First-principles data

## Sr$_{3}$GeO$_{5}$ [P$\bar{4}$3m]
HSE12 results
calculated minimum vertical band gap: 4.312 eV

## LuSc3GaN5 [R3m]
DFT-PBEsol results
cell volume per atom: 11.2 Å^3/atom

## Ge$_{2}$BiNbO$_{6}$ [R3]
TASK results
calculated energy band gap: 2.40 eV

## GaAlAs$_{2}$ [Cm]
HISS results
cell volume per atom: 22.6 Å^3/atom

## Sr$_{4}$N$_{2}$HI [R$\bar{3}$m]
DFT-r2SCAN results
remark: doubtful
hole conductivity effective mass (directional harmonic mean): 3.868 m_0

## LaY$_{2}$NC$_{2}$ [P$\bar{3}$m1], +2% equibiaxial strain in (0001), other strain components zero
DFT-PBEsol results
density of electronic states g(E) within roughly 0.2 eV on either side of the Fermi level: 1.084 states/eV per atom
E$_{strained}$ − E$_{unstrained}$: 11.32 meV per atom
average in-plane stress (σ$_{xx}$ + σ$_{yy}$)/2 (tensile > 0): 5.309 GPa

## LiYSe$_{2}$ [P4/mmm]
DFT-HSE06 results
ρ$_{calc}$: 4.611 g/cm3
mean nearest-neighbour (NN) spacing: 2.762 Å
unit cell dimension a: 4.068 Å
unit-cell edge length c: 5.524 Å
mean distance between the selenium site and the 6 closest atoms: 2.838 Å

## YOF [P2$_{1}$/c]
DFT-r2SCAN results
cell volume per atom: 14.2 Å^3/atom
measured: YOF (R-3m): volume = 13.10 Å³/atom (diffraction)

## YZnGa$_{5}$ [P4/mmm]
DFT-PBEsol results
formation energy per atom: -0.28 eV atom⁻¹

## La$_{3}$P$_{2}$Te [Immm]
DFT-PBEsol results
density of electronic states g(E) within roughly 0.2 eV on either side of the Fermi level: 0.326 states/eV per atom
isotropic shear modulus μ (Hill approximation): 40.51 GPa
isotropic Young's modulus in the Voigt–Reuss–Hill (VRH) scheme: 102.5 GPa
ν$_{VRH}$: 0.265
v$_{L}$ (polycrystal): 4.648 km/s
v$_{t}$ (polycrystal): 2.628 km/s

## Ga$_{2}$Te$_{5}$ [I4/m], shear strain of +1.2% between the [001] and [110] directions
DD-PBE0+SOC results
calculated energy band gap: 1.33 eV
measured: Ga2Te5 (I4/m): smallest direct gap = 1.36 eV (film, optical absorption corrected for scattering)

## Ba$_{4}$PTe$_{2}$I [I4/mmm]
DFT-r2SCAN results
remark: without LO-TO splitting
highest phonon wavenumber at q = 0 (without LO–TO splitting): 229 cm⁻¹